WC predicts that GaAl2N2P [P21, No. 4] (at the lattice parameters of GaAl2N2As) has a theoretical Eg^dir of 2.305 eV.

PET-OMat-S (machine-learned potential) gives PtCu [P4/mmm, No. 123] (P = 12 GPa) a mean atomic volume of 13 Å^3/atom.

PBE gives Ta2WGe6 [C222] (-4.5% uniaxial strain along [100], other dimensions held) an average nearest-neighbour interatomic distance of 2.637 Å, a minimum first-shell distance around W of 2.635 Å and a first-shell W bond distance (max.) of 2.911 Å.

PBE predicts that TaV2Fe9 [P4/mmm, No. 123] has a mean atomic volume of 12 Å^3/atom.

PBEsol gives Ba3CdF8 [Pm, No. 6] a mean atomic volume of 16 Å^3/atom.

PBEsol gives TaW2N3 [P-6m2] (-1% uniaxial strain along [0001]) a mean atomic volume of 10 Å^3/atom.

PBEsol predicts that ordered Hf0.25Zr0.25Ti0.5S2 [Pmm2, No. 25] has a largest local magnetic moment (spin contribution) of 0.134 μ_B.

In experiments on Tl3AsSe3 (R3m) at ambient pressure, the volume is 28.50 Å³/atom (diffraction). r²SCAN predicts that thallium arsenic selenide [R3m, No. 160] (P = 3 GPa) has a mean atomic volume of 27 Å^3/atom.